trigonal LaLuO3 (space group #156), Hf_Lu defect (site 2 of 3), Hf doping level: 11.1% by PBE0 => calculated widest band gap in the vicinity of the Fermi level 5.030 eV, net spin magnetic moment per cell 1 μ_B, largest local magnetic moment (spin contribution) 0.082 μ_B; vs experimental value: undoped LaLuO3 (perovskite, Pnma): optical gap 5.6 eV
LiBeP (space group P4/nmm), neutral P vacancy, 48-atom cell by r2SCANh (remark: doubtful: the moment doesn't fit the electron count, so bands are partly filled on this k-mesh) => calculated widest band gap in the vicinity of the Fermi level 1.497 eV, calculated occupied-unoccupied gap 0.000 eV, net spin magnetic moment per cell 0.500 μ_B, largest local magnetic moment (spin contribution) 0.028 μ_B
triclinic CaGe2O5 by PBE0 => calculated widest band gap in the vicinity of the Fermi level 4.901 eV, calculated occupied-unoccupied gap 4.901 eV
K2Se3 (space group Cc), neutral Se interstitial, 30-atom cell by LDA => calculated widest band gap in the vicinity of the Fermi level 0.626 eV, calculated occupied-unoccupied gap 0.626 eV
NaGe2N3 (space group Cmc21) by HSE06@PBE => calculated widest band gap in the vicinity of the Fermi level 3.598 eV, calculated occupied-unoccupied gap 3.598 eV
monoclinic ZrTiS4 (space group #11), V_S (q = 0) defect (next to 1 Ti and 2 Zr), 24-atom supercell by HSE06 (remark: doubtful: the moment doesn't fit the electron count, so bands are partly filled on this k-mesh) => calculated widest band gap in the vicinity of the Fermi level 0.648 eV, calculated occupied-unoccupied gap 0.000 eV, net spin magnetic moment per cell 1.5 μ_B, largest local magnetic moment (spin contribution) 0.754 μ_B
monoclinic BaSi6N8O (space group #8), Al_Si defect (next to 3 N and 1 O), 1 of 12 replaced by GGA-PBEsol (remark: doubtful: it relaxed to a cell whose proportions differ from the given one's by over 8%) => calculated widest band gap in the vicinity of the Fermi level 4.180 eV, calculated occupied-unoccupied gap 0.000 eV
Suzuki-type Na6CdCl8, Cd_Na (q = 0) defect, 30-atom supercell by GGA-PBE (remark: doubtful: the moment doesn't fit the electron count, so bands are partly filled on this k-mesh) => calculated widest band gap in the vicinity of the Fermi level 2.950 eV, calculated occupied-unoccupied gap 0.000 eV
monoclinic LuScSi2O7 (space group #5), P_O defect (site 3 of 4), 1 of 21 replaced by HSE06 => calculated widest band gap in the vicinity of the Fermi level 2.817 eV, calculated occupied-unoccupied gap 2.192 eV, net spin magnetic moment per cell 1 μ_B, largest local magnetic moment (spin contribution) 0.320 μ_B
monoclinic In4SeS3 (space group #6), Bi_S defect (site 1 of 3), 1 of 12 replaced by PBE+D4 (remark: doubtful: the k-points may have missed a band edge, or a crossing of bands) => calculated widest band gap in the vicinity of the Fermi level 0.468 eV, calculated occupied-unoccupied gap 0.000 eV
tetragonal Sr2ZnMoO6 (space group #87), W_Mo defect, 1 of 4 replaced by r²SCAN => calculated widest band gap in the vicinity of the Fermi level 2.607 eV, calculated occupied-unoccupied gap 2.607 eV; vs experimental value: undoped Sr2ZnMoO6 (I4/m): band gap 2.7 eV (powder, diffuse reflectance)
monoclinic SnSi5C6 (space group #8) by optB86b-vdW => calculated widest band gap in the vicinity of the Fermi level 0.950 eV, calculated occupied-unoccupied gap 0.950 eV